First-principles data

We ran DFT (PBEsol) on NiAg3 (P4/mmm) (-1.5% uniaxial strain along [110]) (remark: without LO-TO splitting) and found that its highest Γ-point phonon frequency is 223 cm^-1.
When monoclinic NiMo3 (No. 10) is calculated with EAM (force field) (remark: without LO-TO splitting), the highest Γ-point phonon frequency is 274 cm^-1.
When trigonal YbMg2Bi2 (No. 164) is calculated with SevenNet-0 (machine-learned potential) (remark: without LO-TO splitting), the highest Γ-point phonon frequency is 184 cm^-1.
When tetragonal Li2ClF (No. 123) (uniaxial [100] strain of +1.5%) is calculated with DFT (PBE) (remark: without LO-TO splitting), the highest Γ-point phonon frequency is 487 cm^-1.
We ran MACE-MPA-0 (machine-learned potential) on hexagonal HfTiWC (No. 187) (remark: without LO-TO splitting) and found that its highest Γ-point phonon frequency is 481 cm^-1.
In the lab, CdS (F-43m) shows a highest zone-centre phonon of 246 cm⁻¹ (film, 4.1 nm, 100 K, in situ resonant Raman). When zinc-blende CdS (F-43m) is calculated with PBE+D3 (remark: without LO-TO splitting), the highest Γ-point phonon frequency is 233 cm^-1.
When hexagonal WPb2 (No. 180) is calculated with MACE-MPA-0 (machine-learned potential) (remark: without LO-TO splitting), the highest Γ-point phonon frequency is 126 cm^-1.
We ran DFT (PBEsol) on cubic Ba2TiMoO6 (No. 225) (remark: without LO-TO splitting) and found that its highest Γ-point phonon frequency is 705 cm^-1.
When Li4PdCdGa2 (R3m) is calculated with PET-OMAD-S (machine-learned potential) (remark: without LO-TO splitting), the highest Γ-point phonon frequency is 393 cm^-1.
When Al2O3 (corundum, R-3c) is measured, the highest zone-centre phonon is 751 cm⁻¹ (ceramic, Raman backscattering). When θ-Al2O3 is calculated with PET-OMAD-S (machine-learned potential) (remark: without LO-TO splitting), the highest Γ-point phonon frequency is 811 cm^-1.
We ran DFT-LDA on Pb8SSe7 (Pmmm) (remark: without LO-TO splitting) and found that its highest Γ-point phonon frequency is 186 cm^-1.
When orthorhombic LuYAl2O6 (No. 44) is calculated with MACE-MPA-0 (machine-learned potential) (remark: without LO-TO splitting), the highest Γ-point phonon frequency is 747 cm^-1.
Experiment gives BP (zinc blende, F-43m) a highest zone-centre phonon of 794 cm⁻¹ (300 K, Raman scattering). When wurtzite BP is calculated with r2SCAN meta-GGA (remark: without LO-TO splitting), the highest Γ-point phonon frequency is 817 cm^-1.
As measured, Si0.5Ge0.5 (diamond-type random alloy, Fd-3m) has a highest zone-centre phonon of 490 cm⁻¹ (film, 300 K, Raman scattering). We ran Tersoff (force field) on orthorhombic ordered Si0.5Ge0.5 (No. 40) (uniaxial [010] strain of -1%) (remark: without LO-TO splitting) and found that its highest Γ-point phonon frequency is 500 cm^-1.
When a two-dimensional structure of ordered TaSe1.5S0.5 is calculated with DFT (PBE) (remark: without LO-TO splitting), the highest Γ-point phonon frequency is 342 cm^-1.
In experiments on unstrained GaP (F-43m), the highest zone-centre phonon is 364.8 cm⁻¹ (far-infrared ellipsometry). When 3C-GaP (strained +1.5% in shear between [110] and [001]) is calculated with DFT (PBEsol) (remark: without LO-TO splitting), the highest Γ-point phonon frequency is 359 cm^-1.